First-principles data

Al5As3Se3 (space group Pmm2, orthorhombic) by LAK => volume 24.7 Å³ per atom
Hf3TaMn4 (space group P4/mmm, tetragonal) by DFT (PBEsol) => energy of formation -0.17 eV per atom
MnAlTe4 (space group P2/m, monoclinic), 2D sheet, number of layers: 2 by r2SCAN+rVV10 => calculated band gap 0.00 eV
Mn3N2 (space group I4/mmm) by BEEF-vdW => density of states within about 0.4 eV of the Fermi level 0.609 states/eV per atom, largest spin moment on one atom 2.747 μB [experimental value: ordered moment = 3.4 μB (for Mn, 11 K, neutron powder diffraction)]